[HSE06@PBE] SnO in Pmn21: calculated band gap = 2.04 eV [experimental value: SnO (P4/nmm): band gap = 0.7 eV]
[HSE06@PBE] WMo3S3Te5 in Pm, +1.6% biaxial strain in the (001) plane, other dimensions held: calculated band gap = 1.00 eV
[B3LYP] PtTiS2Se2 in P2/m, No. 10, using the HfPtS2Se2 cell parameters: calculated band gap = 1.17 eV
[HSE06@PBE] HfZrI8 in P2: calculated band gap = 2.88 eV
[AM05] Ni5Pt2IrSi8 in Pm, No. 6, biaxial ε∥ = +2.4%, (001) plane: calculated band gap = 0.00 eV
[DFT (PBE)] NbTa5Sb2 in P-4m2, No. 115, biaxial ε∥ = -2%, (001) plane: calculated band gap = 0.00 eV
[revPBE] Hg2AsCl in R3m, No. 160: calculated band gap = 0.00 eV
[LDA (VWN)] WB4 in Immm, No. 71, +1.5% equibiaxial strain in (001), other strain components zero: calculated band gap = 0.00 eV
[DFT-LDA] TaNbMo2P4 in Amm2: calculated band gap = 0.00 eV
[HSE06@PBE] MoWO6 in P4mm, No. 99, -2.4% equibiaxial strain in (001), other strain components zero: calculated band gap = 1.82 eV
[DFT (PBE)] MoTi2N3 in Immm, No. 71, P = 12 GPa: calculated band gap = 0.00 eV
[HSE06@PBE] 19H-SiC: calculated band gap = 2.92 eV [experimental value: SiC (phase not stated): band gap = 3.23 eV (one of several polytypes)]
[DFT (PBEsol)] LiCo6Bi4 in P-6m2: calculated band gap = 0.00 eV
[PBE+D3] CaBa2As2 in Cmc21, No. 36, +3.6% equibiaxial strain in (001), other strain components zero: calculated band gap = 1.21 eV
[DFT (PBE)] AlScIn2N4 in Cm, No. 8, +2% strain along [100], no Poisson relaxation: calculated band gap = 1.12 eV
[r2SCAN meta-GGA] Ag3Ca3AsP2 in P-62m, No. 189, ordered P-62m structure with 44% unlike-atom pairs: calculated band gap = 0.00 eV
[DFT (PBEsol)] ferroelectric TaLiO3: calculated band gap = 3.70 eV [experimental value: band gap = 4.6 eV]
[HSE06@PBE] Zn2SeTe in R3m, No. 160: calculated band gap = 1.40 eV [experimental value: ZnSe0.5Te0.5 (alloy, F-43m): band gap = 2.12 eV]
[WC] Mn3Co3AsP2 in P-6: calculated band gap = 0.00 eV
[mBJ] AlSc5N6 in R3, No. 146, using the Ga5AlN6 cell parameters: calculated band gap = 4.17 eV
[HSE06 hybrid DFT] Pb4SSe2Te in C2/m, No. 12, +2% uniaxial strain parallel to [010]: calculated band gap = 0.68 eV
[DFT-LDA] ZrSnS2Se2 in P3m1: calculated band gap = 0.41 eV
[r2SCAN meta-GGA] NbHf2Pb3O9 in P4/mmm, No. 123: calculated band gap = 0.00 eV
[DFT (PBE)] Sr2FeTaO6 in P4/mmm: calculated band gap = 0.00 eV [experimental value: Sr2FeTaO6 (alloy, Pnma): band gap = 2.08 eV (nanostructure, diffuse reflectance)]